HSEsol gives the (11-20) surface of ordered Mg0.25Zn0.75O (space group R3m) (8.1 Å thick film) a theoretical band gap Eg of 3.16 eV. Experiment gives Mg0.25Zn0.75O (alloy, wurtzite, P63mc) a band gap of 3.8 eV (film, 300 K, optical absorption).
SevenNet-l3i5 (machine-learned potential) predicts that the (11-20) surface of ordered K0.5Na0.5F (space group R-3m) (3.5 Å thick film) has an E_surf of 0.36 J/m².